Computed values

PbZr₃O₄F₆ [Fm3̄m, #225], 12 GPa by GGA-PBEsol => lowest q = 0 optical phonon frequency ν_opt (minus sign if imaginary) 70.54 cm-1
Ga₂S₃ [R3̄c, #167], lattice fixed to that of In₂S₃ by PET-OMat-S (machine-learned potential) => lowest q = 0 optical phonon frequency ν_opt (minus sign if imaginary) -85.66 cm-1
InBr [Cmcm, #63] by GGA-PBEsol => lowest q = 0 optical phonon frequency ν_opt (minus sign if imaginary) 23.09 cm-1
Na₃As [Fm3̄m, #225], -1.5% [110] uniaxial strain by optB88-vdW => lowest q = 0 optical phonon frequency ν_opt (minus sign if imaginary) 98.60 cm-1
α-PbO2-type MgH₂, (001) plane strained biaxially by -1% by GGA-PBE => lowest q = 0 optical phonon frequency ν_opt (minus sign if imaginary) 181.8 cm-1, average electronic part of the relative permittivity 4.031, static refractive index n(0) averaged over directions 2.008; vs experimental value: unstrained MgH2 (alpha, rutile type, P42/mnm): refractive index 1.95 (at 589.3 nm, in the basal plane, optical measurement)
SnSiGe [Cm, #8], (100) plane strained biaxially by +1.6% by GFN1-xTB (tight binding) => lowest q = 0 optical phonon frequency ν_opt (minus sign if imaginary) 47.77 cm-1
BaSnS₃ [R3m, #160] by PET-OMat-S (machine-learned potential) => lowest q = 0 optical phonon frequency ν_opt (minus sign if imaginary) 32.05 cm-1
ε-FeSi [P2₁3, #198], 4 GPa by GGA-PBE => lowest q = 0 optical phonon frequency ν_opt (minus sign if imaginary) 211.4 cm-1
NiPtAl₃ [P3m1, #156] by SevenNet-l3i5 (machine-learned potential) => lowest q = 0 optical phonon frequency ν_opt (minus sign if imaginary) 133.2 cm-1
Ge₃Si [C2/m, #12] by GGA-PBEsol => lowest q = 0 optical phonon frequency ν_opt (minus sign if imaginary) 51.57 cm-1
Hg₂SSe [R3̄m, #166] by MACE-MPA-0 (machine-learned potential) => lowest q = 0 optical phonon frequency ν_opt (minus sign if imaginary) -111.9 cm-1
cristobalite-type BPO₄ [I4̄, #82] by SevenNet-0 (machine-learned potential) => lowest q = 0 optical phonon frequency ν_opt (minus sign if imaginary) 202.5 cm-1
fluorite-type BaF₂ by PBE+D3 => lowest q = 0 optical phonon frequency ν_opt (minus sign if imaginary) 176.4 cm-1, average electronic part of the relative permittivity 2.331, static refractive index n(0) averaged over directions 1.527, birefringence (ne − no) 0.000; vs experimental value: electronic permittivity 2.16, refractive index 1.475 (at 589 nm, 298 K)
LuScAl₂O₆ [Fm3̄m, #225] by GGA-PBE => lowest q = 0 optical phonon frequency ν_opt (minus sign if imaginary) -357.4 cm-1
SnTi₂N₂O [I4mm, #107] by MACE-MPA-0 (machine-learned potential) => lowest q = 0 optical phonon frequency ν_opt (minus sign if imaginary) -40.23 cm-1
zincblende BP, -2% [110] uniaxial strain by PBE+D3(BJ) => lowest q = 0 optical phonon frequency ν_opt (minus sign if imaginary) 837.1 cm-1